When scheelite-type CaMoO4 (r2SCAN-optimized structure) is calculated with r²SCANh, the calculated smallest direct band-gap energy Eg,dir is 4.65 eV. As measured, it has a band gap of 3.79 eV (tetragonal scheelite, powder, UV-vis diffuse reflectance). When intermetallic FeGa3 (P42/mnm) is calculated with B3LYP, the calculated smallest direct band-gap energy Eg,dir is 1.91 eV. We ran B3LYP on Na2MoO4 (Fd-3m) and found that its calculated smallest direct band-gap energy Eg,dir is 6.32 eV. Measurements on Na2MoO4 (Fd-3m) find an optical gap of 4.57 eV (absorption edge from [F(R)hv]^2 plot, UV-Vis diffuse reflectance). We ran HSE06 with spin-orbit coupling on KSbSe2 (P-1) (r2SCAN+rVV10 optimized structure) and found that its calculated smallest direct band-gap energy Eg,dir is 2.08 eV. We ran RPBE on γ-CsPbI3 (Pnma) and found that its calculated smallest direct band-gap energy Eg,dir is 1.98 eV. When CsCdAuS2 (Cmme) (on the r2SCAN+rVV10 structure) is calculated with B3LYP, the calculated smallest direct band-gap energy Eg,dir is 3.73 eV. We ran HSE06 hybrid DFT on zero-dimensional perovskite Cs4PbBr6 (R-3c) and found that its calculated smallest direct band-gap energy Eg,dir is 4.79 eV. When Cs4PbBr6 (R-3c) is measured, the optical gap is 3.6 eV (powder, 295 K, diffuse reflectance). We ran r²SCAN0 on SeO2 (P42/mbc) and found that its calculated smallest direct band-gap energy Eg,dir is 6.67 eV. We ran HSE06 hybrid DFT on NaGe3P3 (Pmc21) and found that its calculated smallest direct band-gap energy Eg,dir is 2.10 eV. When monoclinic CuF2 is calculated with HSE06+D3, the calculated smallest direct band-gap energy Eg,dir is 4.86 eV. When NaBO2 (R-3c) is calculated with r2SCAN meta-GGA, the calculated smallest direct band-gap energy Eg,dir is 4.91 eV. We ran LC-ωPBE on B3 BeSe (r2SCAN-optimized structure) and found that its calculated smallest direct band-gap energy Eg,dir is 10.22 eV. Measurements on it find a smallest direct gap of 5.5 eV (zincblende, direct gap at zone centre).